First-principles data

## BeZnCuGaSe4 (I-4)
r2SCAN meta-GGA results
average volume per atom: 21 Å^3/atom

## KInP (P-1, no. 2)
PET-MAD-S 1.6+D3(BJ) (machine-learned potential) results
average volume per atom: 28 Å^3/atom

## In12C2P3N (P1, no. 1)
PET-MAD-S 1.6 (machine-learned potential) results
average volume per atom: 21 Å^3/atom

## Li12Bi3Sb (Imm2, no. 44)
r2SCAN meta-GGA results
average volume per atom: 21 Å^3/atom

## Hf2Zr2Pt3Au (I4mm)
r2SCAN+SOC results
average volume per atom: 19 Å^3/atom

## Sc4Au3Sn (R-3m, no. 166)
r2SCAN meta-GGA results
average volume per atom: 20 Å^3/atom

## La8AuZn2 (C2/m)
DFT (PBEsol) results
average volume per atom: 29 Å^3/atom

## RuIr8 (I4/mmm, no. 139)
SevenNet-0 (machine-learned potential) results
average volume per atom: 14 Å^3/atom

## Sc5AlN6 (Cmmm)
r2SCAN meta-GGA results
average volume per atom: 11 Å^3/atom

## FeB-type hafnium monosilicide
r2SCAN meta-GGA results
average volume per atom: 17 Å^3/atom
measured: volume = 16.97 Å³/atom (diffraction)

## MgNi4P2 (R-3m, no. 166)
r2SCAN+rVV10 results
average volume per atom: 12 Å^3/atom

## Sc4TaNb3O16 (C2)
r2SCAN meta-GGA results
average volume per atom: 12 Å^3/atom

## Fe2PdMn5Co (Cm, no. 8)
DFT (PBEsol) results
remark: doubtful
average volume per atom: 11 Å^3/atom

## Ag4Al3 (R-3m)
DFT-LDA results
average volume per atom: 16 Å^3/atom

## V5Si (Cmmm, no. 65)
PET-OMat-S (machine-learned potential) results
average volume per atom: 13 Å^3/atom

## ordered Mg0.5Cd0.5Zn2P2 (C2/m, no. 12)
DFT (PBEsol) results
average volume per atom: 17 Å^3/atom

## MoWO3 (R3c, no. 161)
DFT (PBEsol) results
average volume per atom: 10 Å^3/atom

## SrAg3Ga (I4mm)
DFT (PBEsol) results
average volume per atom: 22 Å^3/atom

## BeHg3S4 (I-42m)
r2SCAN+D3(BJ) results
average volume per atom: 22 Å^3/atom

## ZnTeO3 (Pnma)
r2SCAN+rVV10 results
average volume per atom: 12 Å^3/atom
measured: ZnTeO3 (Pbca): volume = 14.46 Å³/atom (diffraction)

## CrRh2 (I41/amd, no. 141)
PET-OMat-S (machine-learned potential) results
average volume per atom: 14 Å^3/atom

## titanium(II) fluoride (Fm-3m, no. 225)
SevenNet-0 (machine-learned potential) results
average volume per atom: 12 Å^3/atom
measured: volume = 11.42 Å³/atom (diffraction)

## AlNbO4 (C2/c)
SevenNet-0 (machine-learned potential) results
average volume per atom: 10 Å^3/atom

## ZrTaRu (I4mm)
MACE-MPA-0 (machine-learned potential) results
average volume per atom: 18 Å^3/atom